r2SCAN meta-GGA predicts that BaSrZr₂O₆ (Amm2) (under uniaxial strain of +1.2% in the [001] direction) (remark: doubtful) has a direction-averaged hole mass m_h (harmonic mean) of 1.347 m0.
r2SCAN meta-GGA gives InGa₂Al₂N₅ (R3m) a direction-averaged hole mass m_h (harmonic mean) of 0.677 m0.
GGA-PBEsol predicts that RbSnBr3 (Pm-3m) (+1% biaxial strain in the (111) plane) (remark: doubtful: the gap is so narrow that the bands may be inverted) has a direction-averaged hole mass m_h (harmonic mean) of 0.027 m0.
GGA-PBEsol gives Sr₃Hf₂SnO₉ (P3̄m1) (remark: doubtful) a direction-averaged hole mass m_h (harmonic mean) of 1.163 m0.
TASK gives vacancy-ordered double perovskite Cs₂TiCl₆ (pressure: 6 GPa) (remark: doubtful) a direction-averaged hole mass m_h (harmonic mean) of 3.040 m0.
r2SCAN meta-GGA predicts that CaTiO₂Se (P3m1) has a direction-averaged hole mass m_h (harmonic mean) of 0.583 m0.
GGA-PBEsol predicts that Na₃ScF₆ (Fm3̄m) (remark: doubtful) has a direction-averaged hole mass m_h (harmonic mean) of 3.688 m0.
GGA-PBEsol gives YSc₄In₂N₇ (R3m) (-1% (112̄0) biaxial strain) a direction-averaged hole mass m_h (harmonic mean) of 0.399 m0, a strain energy of 3.369 meV/atom and a mean biaxial stress (tension positive) of -4.337 GPa.
In experiments on GeS (Pnma), the hole mass is 2.44 m_e (orthorhombic layered, along c, 77 K, ARPES). DFT-LDA predicts that orthorhombic GeS has a direction-averaged hole mass m_h (harmonic mean) of 0.520 m0.
DFT-LDA predicts that Ga₃AlPAs₃ (Amm2) (+1.6% axial strain along [010] at fixed cross-section) has a direction-averaged hole mass m_h (harmonic mean) of 0.134 m0, a strain energy of 2.551 meV/atom and a σ (uniaxial, tension positive) of 2.307 GPa.
TASK predicts that ZrCoP (F4̄3m) has a direction-averaged hole mass m_h (harmonic mean) of 1.119 m0.
GGA-PBEsol gives KMgSb (P4/nmm) (-1.5% (001) biaxial strain) (remark: doubtful) a direction-averaged hole mass m_h (harmonic mean) of 0.492 m0.
GLLB-SC predicts that tetragonal PbTiO₃ (P4mm) (+3% axial strain along [110] at fixed cross-section) has a direction-averaged hole mass m_h (harmonic mean) of 0.763 m0.
GGA-PBEsol predicts that Pb₃ZrHfSnO₉ (Pm) (under uniaxial strain of -0.5% in the [100] direction) has a direction-averaged hole mass m_h (harmonic mean) of 0.762 m0, a strain energy of 0.226 meV/atom and a σ (uniaxial, tension positive) of -0.797 GPa.
GGA-PBEsol gives Ta₂O₅ (Cmmm) (under uniaxial strain of +3% in the [100] direction) a direction-averaged hole mass m_h (harmonic mean) of 2.232 m0, a strain energy of 9.793 meV/atom and a σ (uniaxial, tension positive) of 7.829 GPa.
PBE+D3(BJ) gives vacancy-ordered double perovskite Cs₂PbCl₆ (under uniaxial strain of +2.25% in the [111] direction) (remark: doubtful) a direction-averaged hole mass m_h (harmonic mean) of 2.160 m0.